Simulation summary

DFT (PBEsol) run on CuSi in P6_3/mmc finished: ΔHf = 0.38 eV per atom
hybrid DFT (HSE06) run on Fe3Sn in P6_3/mmc, under uniaxial strain of +0.5% in the [1-100] direction finished: mean density of states in a window of roughly ±0.2 eV centred on EF = 0.286 states/eV per atom, spin polarization P close to the Fermi level = -17.52 %, maximum local spin moment = 2.959 Bohr magnetons [measured: unstrained Fe3Sn (D0_19, P63/mmc): ordered moment 2.27 μB (for Fe, 77 K)]
DFT (PBEsol) run on gadolinium disulfide in P2_1/c finished: lattice constant a = 7.865 Å, b lattice parameter = 3.879 Å, unit-cell parameter c = 7.764 Å, ρ = 6.207 g cm⁻³, mean distance to the closest neighbouring atom = 2.554 Å, lattice parameter β (conventional cell) = 90.02 ° [measured: a = 7.926 Å (diffraction, on the paper's own axes); GdS2 (phase not stated): density 5.9 g/cm³ (pycnometry)]
rev-vdW-DF2 run on PbP2O6F2 in P-3 (remark: doubtful) finished: mh* (harmonic average over directions) = 4.634 m₀
GFN1-xTB (tight binding) run on ordered Ga0.25Al0.75P0.5As0.5 in C2 finished: atomic volume = 21.8 Å3/atom
hybrid DFT (HSE06) run on InGaAlSb3 in Cm, +3% uniaxial strain along [001] finished: calculated band gap = 0.87 eV
HSE12 run on Zr3NbAl2C2 in P3m1, keeping the Zr3NbIn2C2 lattice finished: calculated band gap = 0.00 eV
DFT (PBEsol) run on Ag6InSn2 in C2/m finished: ΔHf = 0.02 eV per atom
vdW-DF-cx run on Ga3B4N4P3 in R3m, keeping the Al3B4N4P3 lattice finished: mean density of states in a window of roughly ±0.4 eV centred on EF = 0.101 states/eV per atom
PBEsol+D3(BJ) run on BTe3O3F15 in P6_3/m, ε_biax = +3% in the (0001) plane, all other strains zero finished: average electron effective mass = 2.01 m₀
DFT (PBEsol) run on PrPtPdMg in P6_3mc finished: calculated band gap = 0.00 eV
hybrid DFT (HSE06) run on Gd2S3-type Y2O3 in Pnma, -3% uniaxial strain along [010] finished: calculated Eg^dir = 4.284 eV, E_strain = 12.01 meV per atom, σ_uniaxial (tensile > 0) = -9.982 GPa [measured: unstrained Y2O3 (cubic, Ia-3): band gap 5.6 eV]
PET-OMat-S (machine-learned potential) run on CdZr3C2 in P63/mmc finished: lowest optical phonon frequency at Γ (imaginary shown as negative) = 32.26 cm⁻¹
rev-vdW-DF2 run on PdS2Br6 in P-1, at 4 GPa finished: atomic volume = 24.1 Å3/atom
r2SCAN+rVV10 run on WMo2Te6 in C2/m, +1.2% biaxial strain in the (001) plane finished: lattice constant a = 14.85 Å, b lattice parameter = 3.554 Å, unit-cell parameter c = 10.69 Å, ρ = 8.007 g cm⁻³, mean distance to the closest neighbouring atom = 2.682 Å, minimum distance from Mo to its nearest neighbors = 2.591 Å
DFT (r2SCAN) run on TiPdGe in Pnma, at p = 5 GPa finished: lattice constant a = 6.325 Å, b lattice parameter = 3.811 Å, unit-cell parameter c = 7.497 Å, ρ = 8.340 g cm⁻³, mean distance to the closest neighbouring atom = 2.500 Å, minimum distance from Ge to its nearest neighbors = 2.437 Å [measured: TiPdGe (Pnma): a = 6.371, b = 3.857, c = 7.537 Å (X-ray diffraction, on the paper's own axes)]
SCAN run on In2NSb in P3m1 finished: mean density of states in a window of roughly ±0.2 eV centred on EF = 0.338 states/eV per atom
DFT (LDA) run on dicobalt nitride in Pnnm finished: mean density of states in a window of roughly ±0.2 eV centred on EF = 0.879 states/eV per atom
hybrid DFT (HSE06) run on ordered BeZnS0.5Te1.5 in Pmm2, at p = 0.5 GPa finished: atomic volume = 23.0 Å3/atom
HSE06+D3 run on ditellurium iodide in C2/m, strained +4.5% in shear between [001] and [010] finished: mean distance to the closest neighbouring atom = 2.918 Å, minimum distance from Te to its nearest neighbors = 2.801 Å, maximum first-shell bond length around tellurium = 3.076 Å
BLYP run on CsKInBi in R3m, at p = 1 GPa finished: mh* (harmonic average over directions) = 0.672 m₀
DFT (PBEsol) run on HfCo4Ge3 in I4/mmm finished: vt (polycrystal) = 2.333 km s⁻¹, Debye temperature from elastic constants = 337.3 K
optB86b-vdW run on Li4NiN2 in Immm (remark: not the ground state; doubtful: it includes the strain energy of another functional's geometry) finished: ΔHf = -0.37 eV per atom
DFT (PBEsol) run on silicon pyrophosphate in P6_3/m finished: atomic volume = 11.7 Å3/atom [measured: SiP2O7 (P21/c): volume 11.01 Å³/atom (diffraction)]